According to DFT (PBEsol), trigonal Al2 Bi5 In4 P1 (P3m1, no. 156) (lattice fixed to that of In<sub>4</sub>Al<sub>2</sub>PSb<sub>5</sub>) (remark: without LO-TO splitting) has a highest zone-center phonon frequency of 306 cm-1.
At the HSE06 hybrid DFT level, tetragonal Be1 Li2 Si1 Te4 (I-4, no. 82) (remark: without LO-TO splitting) shows a highest zone-center phonon frequency of 450 cm-1.
According to Stillinger-Weber (force field), tetragonal S1 Se2 Zn3 (I-4m2, no. 119) (remark: without LO-TO splitting) has a highest zone-center phonon frequency of 436 cm-1.
According to r2SCAN meta-GGA, orthorhombic Ir1 Mn1 Ni1 Ta1 (Pmmm, no. 47) (lattice fixed to that of VMnIrNi) (remark: without LO-TO splitting) has a highest zone-center phonon frequency of 305 cm-1.
According to r2SCAN meta-GGA, cubic Ag1 Ca1 Sb1 Sr1 (F-43m, no. 216) (remark: without LO-TO splitting) has a highest zone-center phonon frequency of 148 cm-1.
At the DFT (PBEsol) level, AgCdScSe3 (Cm) (remark: without LO-TO splitting) shows a highest zone-center phonon frequency of 288 cm-1.
At the SevenNet-0 (machine-learned potential) level, NbRhPtZn (I-4m2) (remark: without LO-TO splitting) shows a highest zone-center phonon frequency of 155 cm-1.
According to DFT (PBEsol), FeGaPb (F-43m) (remark: not the ground state; without LO-TO splitting) has a highest zone-center phonon frequency of 176 cm-1.
According to r2SCAN meta-GGA, rhombohedral Ga1 Ru1 Sr2 (R3m, no. 160) ((0001) plane strained biaxially by +1.5%, remaining dimensions unchanged) (remark: without LO-TO splitting) has a highest zone-center phonon frequency of 226 cm-1.
At the DFT (PBEsol) level, monoclinic NiP<sub>2</sub> (remark: without LO-TO splitting) shows a highest zone-center phonon frequency of 461 cm-1.
According to r2SCAN meta-GGA, cubic In1 Ir1 Mg1 Ti1 (F-43m, no. 216) (remark: without LO-TO splitting) has a highest zone-center phonon frequency of 312 cm-1.
According to r2SCAN meta-GGA, tetragonal La1 Ni1 Ti2 (P4/mmm, no. 123) (lattice fixed to that of LaSc<sub>2</sub>Ni) (remark: without LO-TO splitting) has a highest zone-center phonon frequency of 197 cm-1.
According to SevenNet-0 (machine-learned potential), tetragonal Hg1 Li2 O4 Pb1 (I-42m, no. 121) (remark: doubtful: it relaxed to a cell whose proportions differ from the given one's by over 8%; without LO-TO splitting) has a highest zone-center phonon frequency of 482 cm-1.
At the rev-vdW-DF2 level, rhombohedral Bi2Te3 (R-3m) (+3% uniaxial strain along [11-20], other dimensions held) (remark: without LO-TO splitting) shows a highest zone-center phonon frequency of 134 cm-1. In the lab, unstrained Bi2Te3 (rhombohedral tetradymite-type, R-3m) shows a highest zone-centre phonon of 138.7 cm⁻¹ (single crystal, 15 K, polarized Raman).
At the r2SCAN meta-GGA level, monoclinic Br1 H1 Se1 Tl2 (P2<sub>1</sub>/m, no. 11) ((001) plane strained biaxially by +2.4%, remaining dimensions unchanged) (remark: without LO-TO splitting) shows a highest zone-center phonon frequency of 2348 cm-1.
According to r2SCAN meta-GGA, antifluorite Mg<sub>2</sub>C (biaxially strained by +2.25% in the (110) plane) (remark: without LO-TO splitting) has a highest zone-center phonon frequency of 417 cm-1.
At the PET-MAD-S 1.6 (machine-learned potential) level, orthorhombic Ag2 Se1 Si1 Te2 (Cmc2<sub>1</sub>, no. 36) (remark: without LO-TO splitting) shows a highest zone-center phonon frequency of 377 cm-1.
At the DFT-LDA level, monoclinic C3 Mg2 (C2/m, no. 12) (biaxially strained by +1.5% in the (100) plane) (remark: without LO-TO splitting) shows a highest zone-center phonon frequency of 1747 cm-1.
At the EAM (force field) level, PtAu4 (I4/m) (+1.5% biaxial strain in the (100) plane, other dimensions held) (remark: without LO-TO splitting) shows a highest zone-center phonon frequency of 119 cm-1.
At the DFT (PBEsol) level, Mn2NiSi (P4/mmm) (remark: without LO-TO splitting) shows a highest zone-center phonon frequency of 374 cm-1.
According to DFT (PBEsol), cubic Fe1 O1 Sc3 (Pm-3m, no. 221) (biaxially strained by -1% in the (111) plane) (remark: without LO-TO splitting) has a highest zone-center phonon frequency of 513 cm-1.
At the DFT (PBEsol) level, hexagonal La1 Pt1 Zn1 (P-6m2, no. 187) (remark: without LO-TO splitting) shows a highest zone-center phonon frequency of 201 cm-1.
At the DFT (PBEsol) level, orthorhombic Cd3 Te4 Zn1 (Pmm2, no. 25) (remark: without LO-TO splitting) shows a highest zone-center phonon frequency of 173 cm-1.
At the DFT (PBEsol) level, tetragonal Ge1 Mg1 Na2 Te4 (I-4, no. 82) (remark: without LO-TO splitting) shows a highest zone-center phonon frequency of 279 cm-1.
At the r2SCAN meta-GGA level, trigonal As3 Ga2 In4 P3 (P3m1, no. 156) (remark: without LO-TO splitting) shows a highest zone-center phonon frequency of 364 cm-1.
According to PBE0, tetragonal Ba1 Cu1 F4 (P4/mbm, no. 127) (remark: without LO-TO splitting) has a highest zone-center phonon frequency of 488 cm-1.
At the DFT-LDA level, MoAs (P4/nmm) (on the lattice of MoSi) (remark: without LO-TO splitting) shows a highest zone-center phonon frequency of 312 cm-1.
At the rigid-ion Morse (force field) level, tetragonal Ge1 O4 Zr1 (I4<sub>1</sub>/a, no. 88) (biaxially strained by +0.75% in the (001) plane) (remark: without LO-TO splitting) shows a highest zone-center phonon frequency of 886 cm-1. When unstrained Ge1 O4 Zr1 (I41/a) is measured, the highest zone-centre phonon is 802 cm⁻¹ (powder, Raman spectroscopy).
At the r2SCAN+rVV10 level, CaGeI4 (C2/m) (remark: without LO-TO splitting) shows a highest zone-center phonon frequency of 210 cm-1.
According to DFT (PBEsol), hexagonal B6 Hf2 Zr1 (P6/mmm, no. 191) (remark: without LO-TO splitting) has a highest zone-center phonon frequency of 817 cm-1.
At the DFT (PBEsol) level, orthorhombic Li2 S4 Si1 Zn1 (Pmn2<sub>1</sub>, no. 31) (remark: without LO-TO splitting) shows a highest zone-center phonon frequency of 536 cm-1.
At the DFT (PBEsol) level, orthorhombic Al1 In2 N4 Sc1 (Cmmm, no. 65) (remark: without LO-TO splitting) shows a highest zone-center phonon frequency of 645 cm-1.